DFT results

| Formula | Symmetry | Case | Theory | Remark | Result | experiment |
|---|---|---|---|---|---|---|
| Na₂O | P6₃/mmc, no. 194 | - | MACE-MPA-0 (machine-learned potential) | - | ΔEf -1.14 eV atom⁻¹ | Na2O (Fm-3m): formation enthalpy = -414.22 kJ/mol (298.15 K) |
| Sn2Pt2S7Se | Cm | +1.5% uniaxial strain along [100] | PBE+D3(BJ) | - | average electron effective mass 0.48 m0 | - |
| rock-salt BaTe | Fm-3m | - | DFT-PBEsol | - | theoretical lowest direct bandgap 1.797 eV | - |
| PbMgSe2 | P-6m2 | - | rVV10 | - | ΔEf -0.64 eV atom⁻¹ | - |
| Ga₃InSeS₃ | P3m1, no. 156 | - | optB88-vdW | - | mean atomic volume 24.6 Å³/atom | - |
| PtSiCSn | P3m1 | on the lattice of PbSiCSn | rVV10 | doubtful: a control may not isolate what it is meant to, or may not be quite as described | mean NN distance 2.176 Å; average distance from the Pt site to its first coordination shell 3.019 Å | - |
| VTiO₄ | P2₁/c, no. 14 | +1% biaxial strain in the (001) plane | DFT (LDA) | - | distance from O to its farthest first-shell neighbor 1.960 Å; lattice strain Δd/d0 of the (001) planes -0.792 % | - |
| In₃Mg | I4/mmm, no. 139 | - | DFT-PBE | - | mean atomic volume 25.5 Å³/atom | - |
| MgGeO₂ | C2/m, no. 12 | at 10 GPa | DFT (LDA) | - | hole conductivity effective mass (directional harmonic mean) 0.606 m0 | - |
| B2 NiBe | - | - | DFT (r2SCAN) | without LO-TO splitting | highest Γ-point phonon frequency 506 cm-1 | - |
| GeSi₂N₄ | P2₁/m, no. 11 | -1% uniaxial strain along [010] | DFT-PBEsol | - | average electron effective mass 0.43 m0 | - |
| LaYSc2O6 | Fm-3m | on the lattice of LaYAl2O6 | DFT-PBE | - | theoretical band gap Eg 2.34 eV | - |
| TeMoO₆ | P4/mmm, no. 123 | at 6 GPa | MS2 | doubtful: the average over energy may be far from the value at the Fermi level itself, and can even change the other way | density of states within about 0.2 eV of the Fermi energy 0.043 states/eV per atom | - |
| PtPdSe₂S₂ | - | two-dimensional (2D) nanosheet, +2.25% uniaxial strain along a shortest lattice vector, other dimensions held | PET-OMAD-S+D3(BJ) (machine-learned potential) | - | lowest zone-centre optic mode frequency (negative when imaginary) 95.14 cm-1 | - |
| HgMgH₃F | Amm2, no. 38 | - | PBE+D3(BJ) | - | mean atomic volume 11.9 Å³/atom | - |
| SrAl2ZrO6 | R32 | - | MACE-MPA-0+D3(BJ) (machine-learned potential) | - | mean atomic volume 10.3 Å³/atom | - |
| ZnCd₅S₅Se | P3m1, no. 156 | at 1.5 GPa | DFT-PBE | - | a-axis lattice constant 4.122 Å; c-axis length 20.36 Å; ρ 4.806 g/cc; mean NN distance 2.516 Å; shortest center-to-vertex distance in the Zn coordination polyhedron 2.460 Å; distance from Zn to its farthest first-shell neighbor 2.464 Å | - |
| Al5InP6 | P31m | - | DFT-PBEsol | - | B0 83 GPa | - |
| Ag3CuAl8 | C222 | +0.8% biaxial strain in the (001) plane | EAM (force field) | - | elastic strain energy 0.359 meV atom⁻¹; average in-plane stress (σxx + σyy)/2 (tensile > 0) 0.398 GPa | - |
| Ruddlesden–Popper Ti₃Gd₂Na₂O₁₀ | - | - | PBE+U | - | maximum atom-resolved spin moment 6.840 μB | - |
| Hf₂N | P4₂/mnm, no. 136 | - | PET-OMat-S (machine-learned potential) | - | mean atomic volume 15.5 Å³/atom | - |
| In₈TeSSe₆ | Cm, no. 8 | -1.6% biaxial strain in the (100) plane | r2SCAN+D3(BJ) | - | mean atomic volume 29.4 Å³/atom | - |
| Ta₂HfC₃ | P2/m, no. 10 | - | DFT (r2SCAN) | - | ΔEf -0.90 eV atom⁻¹ | - |
| NbTa₆C₇ | Immm, no. 71 | -0.5% biaxial strain in the (001) plane | DFT (r2SCAN) | - | distance from C to its farthest first-shell neighbor 2.246 Å; lattice strain Δd/d0 of the (001) planes 0.291 % | - |
| AuCuAg | I4mm, no. 107 | - | DFT-PBE | doubtful | mean Fermi velocity ⟨vF⟩ 10.46 10⁵ m/s | - |
| CrMnV2O8 | C2/m | +1% biaxial strain in the (001) plane | DFT-PBE | - | magnetization M 0.58 Bohr magnetons per atom | - |
| wurtzite BN | - | +3% uniaxial strain along [0001] | PBEsol+D3(BJ) | without LO-TO splitting | highest Γ-point phonon frequency 1103 cm-1 | unstrained BN (hexagonal, AA' stacking, P63/mmc): highest zone-centre phonon = 1366 cm⁻¹ (Raman spectroscopy) |
| TiMnY₂O₆ | P4/mmm, no. 123 | - | DFT-PBEsol | - | density of states within about 0.2 eV of the Fermi energy 0.310 states/eV per atom | - |
| SnMgS₂ | P4/nmm, no. 129 | - | PBE0@PBE | - | theoretical band gap Eg 1.58 eV | - |
| PbTaS₂ | P6₃/mmc, no. 194 | - | DFT-PBE | doubtful | density of states within about 0.2 eV of the Fermi energy 0.368 states/eV per atom | - |
| InRbS₂ | I4/mcm, no. 140 | - | MACE-MPA-0 (machine-learned potential) | - | B0 22 GPa | - |
| CdZn3O4 | Cm | - | DFT-PBEsol | - | theoretical lowest direct bandgap 0.270 eV | CdZn3O4 (alloy, P63mc): band gap = 2.46 eV (film, near-band-edge luminescence) |